Calculated properties

compound  space group  system  method  remark  calculated electronic band gap [eV]  observed
ordered As₂S₁.₅Se₁.₅  -  free-standing 2D crystal, biaxially strained in plane by +2%  GGA-PBE  -  0.76  -
WZ gallium arsenide  -  -  GGA-PBE  -  0.16  GaAs (phase not stated): band gap = 1.43 eV (low-temperature grown)
trigonal SnGeSSe₃  P3m1, trigonal  -  rev-vdW-DF2  doubtful: the gap is so narrow that the bands may be crossed or inverted  0.06  -
monoclinic Mo₃WS₆Se₂  Cm, monoclinic  at 1.5 GPa  TASK  -  0.99  -
WC-type NbN  P-6m2  +1% uniaxial strain along [1-100]  GGA-PBE  -  0.00  unstrained NbN (Fm-3m): band gap = 0 eV (a metal, no gap)
β-silicon nitride  P6₃/m, hexagonal  (0001) biaxial strain, ε∥ = +1%, ε⊥ = 0  GGA-PBE  -  4.40  unstrained Si3N4 (amorphous): band gap = 5.0 eV (approximate value)
molybdenum disulphide  -  free-standing 2D crystal  HSE06@PBE  -  2.33  -
monoclinic GeSi₂O₆  C2, monoclinic  -1% [001] uniaxial strain  PBE+D3(BJ)  -  4.57  -